DFT results

formula & space group & system & method & remark & calculated smallest direct gap [eV] & lab value \\
\hline
Mg5ZnO6 & P2/m & - & M06 & - & 6.638 & - \\
Rb$_2$NaLiTe$_2$ & P$\bar{4}$m2, tetragonal & - & GW (G0W0@HSE06) & - & 3.979 & - \\
MgAl$_2$TiO$_6$ & R$\bar{3}$, rhombohedral & - & TPSS & - & 3.557 & - \\
Al$_2$PSb & P3m1, trigonal & at 2 GPa & PBEsol+D3 & - & 0.391 & - \\
NaLiCdTiO$_4$ & I$\bar{4}$, tetragonal & - & LDA & - & 3.550 & - \\
cotunnite-type PbBr2 & Pnma & - & HSE06 & - & 4.215 & band gap = 4.1 eV (8 K, two-photon excitation spectroscopy) \\
KLiTe & P$\bar{6}$m2, hexagonal & - & HSE06 & - & 3.073 & - \\
ScInN2 & R3m & - & HSE06 & - & 1.938 & - \\
Cs2LiAlCl6 & Fm-3m & - & GW (G0W0@HSE06) & - & 7.082 & - \\
chalcopyrite CuInSe2 & I-42d & at 2 GPa & HSE06 & - & 0.832 & CuInSe2 (chalcopyrite, I-42d): band gap = 1.05 eV (p-type) \\
Na$_2$Li$_2$SnO$_4$ & C2/m, monoclinic & +3% uniaxial strain along [100], other dimensions held & HSE06 & - & 3.744 & - \\
MgZnO$_2$ & P4/nmm, tetragonal & at 1.5 GPa & HSE06 & - & 4.719 & MgZnO2 (alloy, P63mc): band gap = 4.5 eV (film) \\
SrNiF6 & R-3m & at 16 GPa & rSCAN & - & 1.903 & - \\
Cd2ThS4 & Cmmm & on the lattice of Ca2ThS4 & PBEsol & doubtful: the gap is so narrow that the bands may be crossed or inverted & 0.241 & - \\
calcite-type MgCO$_3$ & - & -1.5% uniaxial strain along [1-100] & PBEsol & - & 5.556 & - \\
RhAsSe & P2$_1$3, cubic & +0.75% biaxial strain in the (111) plane & PBEsol & - & 1.267 & - \\
Na$_2$Pb$_2$S$_3$ & C2/m, monoclinic & +1.5% uniaxial strain along [001] & HSE12 & - & 2.323 & - \\
CuPt-ordered Ga2PAs & R3m & - & HSE06 & - & 1.891 & GaP0.5As0.5 (alloy, F-43m): smallest direct gap = 2.04 eV (polycrystal, 1e+17 carriers per cm³, 300 K, electroreflectance) \\
MgHgO$_2$ & R$\bar{3}$m, rhombohedral & at 4 GPa & evGW0@r2SCAN & - & 3.729 & - \\
HfPtSSe3 & P3m1 & - & LDA & - & 0.903 & - \\
CdZn$_2$Se$_3$ & P3m1, trigonal & at 4.5 GPa & HSE06 & - & 1.984 & - \\
RbGaTe2 & I4/mcm & - & HSE06 & - & 1.957 & - \\
orthorhombic SnS & Pnma, orthorhombic & -2.25% uniaxial strain along [010] & LDA & doubtful: it relaxed to a cell whose proportions differ from the given one's by over 8% & 0.492 & unstrained SnS (orthorhombic puckered-layer (Pmcn), Pnma): smallest direct gap = 1.28 eV (300 K, polarized reflection/transmission) \\
BeZn$_4$S$_3$Te$_2$ & R3m, rhombohedral & - & HSE06 & - & 1.430 & - \\